Simulation summary

Crystal & Symmetry & Theory & Cell volume per atom [Å^3/atom] & lab value \\
\hline
Be3ZnCd2Se3Te3 & P31m & MACE-MPA-0 (machine-learned potential) & 25.2 & - \\
Ba3Ga4Si2 & C2/m, #12 & PBEsol & 26.5 & - \\
La6As2SbBi3 & C2/m, #12 & PBEsol & 32.6 & - \\
TaTiCu3Ga & Amm2, #38 & HSE06 & 14.4 & - \\
CoNi2Cu & R-3m & r²SCAN & 10.8 & - \\
CaAu2Si2 & Fmmm, #69 & PBEsol & 18.7 & CaAu2Si2 (I4/mmm): volume = 18.70 Å³/atom (diffraction) \\
BaSr3S4 & P4/mmm, #123 & r²SCAN+D3(BJ) & 28.6 & - \\
Ti3Ir3SiGe2 & P-62m & PBEsol & 14.7 & - \\